First-principles data

We ran r2SCAN+rVV10 on Ge2SbBiS5 (space group #156) and found that its theoretical bandgap is 0.65 eV. We ran DFT (r2SCAN) on CoCrO4 (space group #62) (remark: doubtful: so small a gap may close between the k-points) and found that its theoretical bandgap is 0.03 eV. When ilmenite-type ZnSnO3 (space group R-3) is calculated with GLLB-SC, the theoretical bandgap is 3.11 eV. In experiments on it, the optical gap is 3.7 eV (at an unstated temperature, by optical absorption). We ran HSEsol on PbSiSb2 (space group R3m) (at 2 GPa) and found that its theoretical bandgap is 0.00 eV. We ran DFT (PBE) on Hf2Ti3Mo3N8 (space group #6) (+0.5% [001] uniaxial strain) and found that its theoretical bandgap is 0.00 eV. When Mo4S5Te3 (space group Pm) (+3% uniaxial strain along [010]) is calculated with PBE+D3(BJ), the theoretical bandgap is 0.16 eV. When In3GaSbAs3 (space group R3m) (+1% biaxial strain in the (0001) plane, other dimensions held) is calculated with DFT (PBE), the theoretical bandgap is 0.00 eV. When TiMo2Ni9 (space group #160) (-1% [0001] uniaxial strain) is calculated with DFT (PBEsol), the theoretical bandgap is 0.00 eV. When MgZnO2 (space group #156) is calculated with HSE06@PBE, the theoretical bandgap is 3.58 eV. In experiments on Mg0.5Zn0.5O (alloy), the band gap is 4.5 eV (film). When WMoO6 (space group #103) (under biaxial strain of -0.5% in the (001) plane) is calculated with HSE06@PBE, the theoretical bandgap is 2.50 eV. We ran HSE06@PBE on ZrGeSi4N8 (space group #6) and found that its theoretical bandgap is 3.89 eV. When Al3P2As (space group #44) (biaxially strained by +2.4% in the (001) plane, cell otherwise fixed) is calculated with HSE06@PBE, the theoretical bandgap is 2.12 eV. When WMoTe4 (space group P-6m2) is calculated with SCAN, the theoretical bandgap is 0.82 eV. When Ge3C (space group P3m1) (+1.2% biaxial strain in the (10-10) plane) is calculated with GFN1-xTB (tight binding), the theoretical bandgap is 0.00 eV. When ErAuAl (space group F-43m) is calculated with DFT (PBE), the theoretical bandgap is 0.00 eV. When MgTiGeO5 (space group #38) (under biaxial strain of +4.5% in the (100) plane) is calculated with HSEsol, the theoretical bandgap is 3.85 eV. When Cs2LiAsI6 (space group #123) (under biaxial strain of +3% in the (001) plane) is calculated with DFT (r2SCAN), the theoretical bandgap is 0.00 eV. When Ti4TaW3C4 (space group #8) (under biaxial strain of +3% in the (001) plane) is calculated with DFT (PBEsol), the theoretical bandgap is 0.00 eV. We ran HSEsol on NbN (space group #109) and found that its theoretical bandgap is 0.87 eV. Measurements on NbN (phase not stated) find a band gap of 0 eV (a metal, no gap). When GaAlN2 (space group #156) (+1% [1-100] uniaxial strain) is calculated with GLLB-SC, the theoretical bandgap is 4.09 eV. We ran PBEsol+D3(BJ) on a nanosheet of CdZnBr4 (with the lattice vectors of CdZnCl4) and found that its theoretical bandgap is 3.43 eV. When a nanosheet of HfSSe is calculated with DFT (PBEsol), the theoretical bandgap is 0.64 eV. We ran DFT (PBE) on Mn2SeTe (space group #166) and found that its theoretical bandgap is 0.44 eV. Experiment gives Mn2SeTe (alloy, P63mc) a band gap of 2.7 eV (film, UV-visible optical transmission). We ran DFT-LDA on WMoS2Se2 (space group #8) and found that its theoretical bandgap is 0.73 eV. In the lab, WMoS2Se2 (alloy, P63/mmc) shows an optical gap of 1.74 eV (nanostructure, UV-Vis absorbance).